DFT results

* SiH2I2 on the bare Y2O3(111) surface, bixbyite structure, adsorbed without dissociation, 0.52/nm²: r²SCAN+rVV10 (remark: at best metastable, as a reacted form is lower in r2SCAN+rVV10) net QTAIM charge of the adsorbate -0.01 e, change in vacuum level on adsorption -0.24 eV
* CHNH2 surface species on NiSi(010) with Ni and Si in the outermost layer (axis lengths b < a < c): RPBE//rev-vdW-DF2 (remark: the same calculation in rev-vdW-DF2 missed its lab check) formation energy taking CH4(g), NH3(g) and H2(g) as reference states 1.23 eV
* bulk GaAs (F-43m) in which 3.12% of the arsenic sites are occupied by oxygen (impurity density 6.9×10²⁰ cm⁻³), neutral dopants in a periodic supercell, undoped r2SCAN lattice parameters, without SOC: HSE06 on r²SCAN geometries (remark: not checked against measurements; its carriers are neither clearly free nor bound; the conduction band edge is ill-defined) shift of the lowest split CBM level upon doping -1.033 eV, spectral weight of the lowest sublevel of the split CBM 38 %, doping-induced energy shift of the second level from the bottom of the split CB edge manifold 0.241 eV, spectral weight carried by the second-lowest level arising from the conduction-band-edge splitting 48 %
* clean Si(111)-2×2 with adatoms, band of the Si-H stretch of SiH bonded to four Si (one mode per cell) at the reacting site after the step SiH4(g) → SiH3* + H* (at an adatom and the nearest rest atom (bare Si and bare Si)), supercell cross-section 1.5 nm²: DFT-PBEsol (remark: not checked against measurements; the product may have lower forms; rough, from few k-points) absolute IR intensity A per cell (E ∥ surface, both directions summed) 1.4 km/mol
* Ru/Ir interphase boundary with (0001)_hcp and (111)_fcc contact planes, stack given from the bottom up, maximum strain 0.3%, parallel close-packed rows: r²SCAN + Landauer transport (remark: this method missed its lab check; an idealized interface) area-normalized resistance 0.307 fΩ m², average electron reflection coefficient, incident from the bottom Ru 31.4 %, average electron reflection coefficient, incident from the top Ir 39.4 %, Landauer conductance per unit area 1.153 ×10¹⁵ S/m²
* amorphous Si3N4 with 4.3 NH2 and 4.3 NH per nm², reaction [C3H4F3S]* + MoO2Cl2 → Cl* + [C3H4F3S]MoO2Cl at a full inhibitor layer of CF3C2H4SH (bound by CF3C2H4SH + NH2* → C3H4SF3* + NH3; 3.4 per nm²), 1.16 nm² cell: optB88-vdW//r²SCAN+rVV10 (remark: not checked against measurements; from a constrained structure, not a true saddle; its edge-sharing tetrahedra may be unusually reactive; one patch of a glass that a learned potential made; the slab has a lower form; the true top may be higher) apparent barrier (transition state vs. separated reactants) -0.32 eV, activation energy E_a referenced to the adsorbed state 0.32 eV
* amorphous In-Zn-O with In:Zn = 1:1, O atom (bonded to 1 In and 3 Zn at 1.91 to 2.32 Å), pristine, quenched model 1: DFT (r2SCAN) (remark: such values missed their lab check; a learned potential made the glass) nuclear quadrupole coupling constant C_Q of ¹⁷O 3.49 MHz, η (EFG) 0.81
* single gas-phase pair of neutral Se and Rh atoms, lowest-energy state found, with respect to the isolated atoms: scalar-relativistic MP2 (remark: not checked against measurements) V(r = 1 Å) 170.2 eV, V(r = 1.1 Å) 103.5 eV, V(r = 1.2 Å) 62.46 eV, V(r = 1.3 Å) 37.10 eV, V(r = 1.4 Å) 21.02 eV, V(r = 1.6 Å) 4.620 eV
* beta-gallium(III) oxide in C2/m, nearest-neighbor C_O–C_O pair, charge -1, spin 1/2, on the O site with 3 Ga at a mean 1.87 Å and the O site with 3 Ga at a mean 1.87 Å, about C2h symmetry, nucleus: Ga with 3 O at 1.85 to 1.87 Å and 1 C at 1.99 Å, 1.99 Å from the atom with the most spin, mean of 4 alike: r²SCAN on HSE06 geometries ⁶⁹Ga quadrupole coupling constant -21.1 MHz, Voronoi atomic spin population ρ 0.066 electrons
* monoclinic HfO2(010) sandwiched between W(110) electrodes with 5.6 additional O atoms/nm², O atom (bonded to 1 Al at 1.87 Å, 2 Hf at 2.06 to 2.15 Å and 1 W at 2.59 Å; bonded to the added Al; 1.7 Å into the monoclinic HfO2(010) from the electrode's outer plane) at Al on W's site (in the electrode's outer plane) in a stack: LAK ΔSCF on r²SCAN geometries (remark: atoms' shifts narrowly missed their lab check; one small model of the interface; the shift's zero is unsure by a few tenths of an eV) binding-energy shift of the O 1s photoelectron line from its mean position in defect-free m-HfO2(010) at 3–5.5 Å from the metal -0.30 eV
* OH-terminated α-cristobalite SiO2(101) bearing 4.9 single Si–OH groups per square nanometer, C atom (bonded to 2 H, C and Ga; one of 3 alike) of intact adsorbed GaEt3, surface coverage 0.61 nm⁻²: r²SCAN ΔSCF on r²SCAN+rVV10 geometries (remark: not checked against measurements) core-level C 1s binding-energy shift (relative to C bonded to 2 H, C and Ga in gaseous GaEt3) -0.66 eV, initial-state part of the C 1s shift (relative to C bonded to 2 H, C and Ga in gaseous GaEt3) -0.12 eV, final-state (screening) part of the C 1s shift (relative to C bonded to 2 H, C and Ga in gaseous GaEt3) -0.54 eV
* perovskite-phase SrZrO3, biaxially strained (001) film, ε = -3%, space group P21/m, pseudo-cubic frame with a ≤ b: r²SCAN+rVV10 (remark: this method missed its lab check; r2SCAN+rVV10 missed a lab check of how strain shifts anatase's soft mode) frequency of the soft mode polarized along a 149 cm⁻¹, soft phonon frequency for polarization along b 80 cm⁻¹, soft TO mode frequency for E ∥ c 80 cm⁻¹, Δε_soft/ε_ion along a 0.16, soft-mode fraction of the ionic dielectric tensor component ε_ion,bb 0.18, soft-mode fraction of the ionic dielectric constant along c 0.37
* gas-phase reaction InMe2(OSiH3) → InMe2 + OSiH3: a collision-limit estimate on CCSD(T)//PBE0-D3(BJ) (remark: not checked against measurements) log10 of an upper bound on the high-pressure rate constant in s⁻¹ at 200 °C -28.9, log10 of an upper bound on the high-pressure rate constant in s⁻¹ at 300 °C -20.6, log10 of an upper bound on the high-pressure rate constant in s⁻¹ at 400 °C -14.8
* clean α-Al2O3(0001), C atom (bonded to O and 2 C, and to O of the surface) of intact adsorbed hexafluoroacetylacetone (enol), surface coverage 0.73 nm⁻²: r²SCAN ΔSCF on r²SCAN+rVV10 geometries (remark: not checked against measurements; at best metastable, as a reacted form is lower; a bond of the surface opens) ΔE_B(C 1s) vs. C bonded to O and 2 C in Hhfac(g) (heavy-neighbor distances 1.23, 1.43 and 1.54 Å) -0.15 eV, initial-state part of the C 1s shift (relative to C bonded to O and 2 C in gaseous Hhfac, 1.23, 1.43 and 1.54 Å from its heavy neighbours) 0.85 eV, final-state (screening) part of the C 1s shift (relative to C bonded to O and 2 C in gaseous Hhfac, 1.23, 1.43 and 1.54 Å from its heavy neighbours) -1.00 eV
* surface reaction SiCH3* + H* → CH4* + Si* on the Co/Si-terminated CoSi(100) surface: r²SCAN+rVV10//rev-vdW-DF2 (remark: not checked against measurements; the slab's lower magnetic state isn't used) reaction energy with each species adsorbed separately 0.14 eV
* amorphous InGaZnO4, Zn atom (bonded to 5 O; 3.31 Å from the defect) at an O vacancy holding one H (charge +1; as H on metal; the missing O was bonded to 2 Ga and 1 Zn; nearest metals Ga at 1.9 Å, Zn at 2.4 Å, Ga at 2.9 Å, Ga at 3.0 Å and In at 3.5 Å): LAK on r²SCAN geometries (remark: such values missed their lab check; a learned potential made the glass; the sign means little, as η is near 1) nuclear quadrupole coupling constant C_Q of ⁶⁷Zn -10.0 MHz
* W6/Ta(110), lowest in energy among the heaped or upright isomers: r²SCAN+rVV10 closest W···W contact within the cluster 2.40 Å, d_min(Ta_surf) 2.47 Å, Σq_Bader over the cluster atoms -2.08 e, net spin magnetisation of the cluster by Hirshfeld partitioning 0.0 μB, energy to detach the cluster from the support with its shape held frozen (positive if bound) 23.63 eV
* gas-phase dissociative electron attachment e⁻ + V(vinyl)Cl3 → V(vinyl)Cl2⁻ (rearranged) + Cl: CCSD(T)//ωB97X-D3(BJ) (remark: not checked against measurements; a large triples correction) 0 K thermochemical limit for the reaction 1.25 eV
* ZrO2, tetragonal, S.G. P42/nmc, 6.25% of cation sites occupied by Si, coherent with the (111) plane of the polar phase at -1% biaxial strain, in its own most stable orientation, one SQS supercell (Zr30Si2O64): DFT (LDA) (remark: not checked against measurements) calculated electronic band gap (counting any defect levels) 4.08 eV
* (CH3)3CNH_ads on molybdenum (321): RPBE//rev-vdW-DF2 (remark: the same calculation in rev-vdW-DF2 missed its lab check) formation energy taking CH4(g), NH3(g) and H2(g) as reference states 2.21 eV
* BBB(a) → B2(a) + B(a) on the Si-terminated (112) face of the tetragonal polymorph of WSi2: rev-vdW-DF2 (remark: not checked against measurements; an adsorbed atom has sunk below the surface) reaction energy with each species adsorbed separately 0.29 eV
* the gas-phase reaction Hf(NMe2)3(SH) → Hf(NMe2)3 + SH: ωB97M-V//PBE0-D3(BJ) (remark: not checked against measurements) bond-breaking enthalpy at 298 K 427.4 kJ mol⁻¹, reaction free energy at 298 K and 1 bar 385 kJ mol⁻¹, reaction free energy at 500 K and 1 bar 354 kJ mol⁻¹, reaction free energy at 700 K and 1 bar 324 kJ mol⁻¹
* *TaI5 + *SiI3 → *TaI4 + *SiI4 on Si-terminated TaSi2(10-12): rev-vdW-DF2 (remark: this method puts whole depositions too far uphill) reaction energy with each species adsorbed separately 0.41 eV
* amorphous In-Ga-Zn oxide (In:Ga:Zn = 1:4:1), O atom (bonded to 2 In and 1 Ga; 2.78 Å from the defect) at interstitial H (charge -1; as H on metal; nearest metals In at 1.9 Å, In at 2.0 Å, Zn at 2.8 Å, In at 2.9 Å and Ga at 3.2 Å): DFT (r2SCAN) (remark: such values missed their lab check; a learned potential made the glass; usually not the lowest form at this charge) nuclear quadrupole coupling constant C_Q of ¹⁷O 4.97 MHz, η (EFG) 0.88
* H-covered GaN(0001), reaction GaCl3(g) + H* → GaCl2* + HCl(g) (exchange with a surface group; the molecule's Cl atom bonds to the surface group's H atom, and the rest of the molecule stays on the surface) at a surface Ga atom, H on three top atoms in four, 1.05 nm² cell: r²SCAN+rVV10 ΔE_ZPE of the intrinsic activation barrier (adsorbed state → TS) -0.08 eV, ZPE(TS) − ZPE(separated reactants) -0.05 eV, zero-point correction to E_ads before reaction 0.03 eV, difference in zero-point energy between the separated products and the separated reactants (products minus reactants) -0.02 eV
* amorphous In-Ga-O with In:Ga = 1:5, O atom (neighbours Ga at 1.88 Å (which has 4 O), Ga at 1.98 Å (5 O), Ga at 2.10 Å (5 O), Ga at 2.23 Å (6 O); H at 2.25 Å; 2.25 Å from the defect) at interstitial H (charge 0; as H on metal; nearest metals Ga at 2.1 Å, Ga at 2.2 Å, Ga at 2.9 Å, Ga at 2.9 Å and In at 3.1 Å): LAK on r²SCAN geometries (remark: a learned potential made the glass; the structure isn't a minimum in HSE06; this form is never the stable one in HSE06) one-third of the trace of the ¹⁷O hyperfine tensor -34.0 MHz, smallest-magnitude ¹⁷O A-tensor principal component -19.8 MHz, ¹⁷O HFC tensor principal value of intermediate magnitude -20.2 MHz, largest-magnitude principal value of the ¹⁷O hyperfine tensor -62.0 MHz
* amorphous In-Ga-Zn oxide (In:Ga:Zn = 3:1:2), O atom (bonded to 1 In, 1 Ga and 2 Zn; 3.93 Å from the defect) at an O vacancy (charge +2; the missing O was bonded to 1 In, 2 Ga and 1 Zn; nearest metals Zn at 2.0 Å, In at 2.1 Å, Ga at 2.2 Å, Ga at 2.3 Å and In at 3.7 Å): HSE06 on r²SCAN geometries (remark: such values missed their lab check; a learned potential made the glass; includes a lasting rearrangement of the glass) nuclear quadrupole coupling constant C_Q of ¹⁷O -2.25 MHz
* rock-salt GaN with 12.5% Hf substitution and 4.17% compensating cation vacancies (both per cation site), cell and ions relaxed to zero stress, single Ga40Hf6N48 SQS cell: r²SCAN+rVV10 volume per cation 19.50 Å³
* reaction TaCl* → Ta* + Cl* on N-terminated ε-TaN(10-11): optB88-vdW//rev-vdW-DF2 (remark: this method puts whole depositions too far uphill) reaction energy with each species adsorbed separately 0.49 eV
* wurtzite-structure ZnO with 25% of its cation sites occupied by Be, cell and ions relaxed to zero stress, one Zn36Be12O48 SQS cell, single ferroelectric domain: hybrid DFT (HSE06) (remark: the same calculation in r2SCAN+rVV10 missed its lab check; functionals disagree widely) piezoelectric charge coefficient (d33) 5.5 pm/V, d33,f of a substrate-clamped film along the c axis 2.73 pm/V
* Ca2Pd3Ge in R-3m: RPBE unit-cell parameter a 5.7322 Å, lattice constant c 12.5503 Å [experimental value: a = 5.619, c = 12.167 Å (single crystal, single-crystal X-ray diffraction)]
* CoSi2 in Fm-3m, S on Co's site: r²SCAN + defect scattering theory (remark: not checked against measurements) dρ_0/dc (c → 0) 12.3 μΩ cm per at.%